First-principles data

## TiO2-II (space group Pbcn), -1% biaxial strain in the (100) plane
PET-MAD-S 1.6 (machine-learned potential) results
volume: 10 Å³/atom
lab value: unstrained TiO2 (P42/mnm): volume = 10.39 Å³/atom (300 K, diffraction)

## NbCo (space group Pm-3m)
PET-OMat-S (machine-learned potential) results
volume: 15 Å³/atom

## PtZn (space group P63/mmc)
PET-OMAD-S (machine-learned potential) results
volume: 16 Å³/atom
lab value: PtZn (P4/mmm): volume = 14.40 Å³/atom (diffraction)

## ordered NiSi0.25Ge0.75 (space group Pm), under biaxial strain of +2% in the (001) plane
PET-OMAD-S (machine-learned potential) results
volume: 13 Å³/atom

## Li2FeO3 (space group Cmc21)
PET-OMat-S (machine-learned potential) results
volume: 11 Å³/atom

## MoSi3C4 (space group P3m1)
DFT (r2SCAN) results
volume: 11 Å³/atom

## HfZrTi2Mo8 (space group P3m1)
DFT (PBE) results
volume: 18 Å³/atom

## ZnCdIn4O8 (space group F-43m)
MACE-MPA-0 (machine-learned potential) results
volume: 14 Å³/atom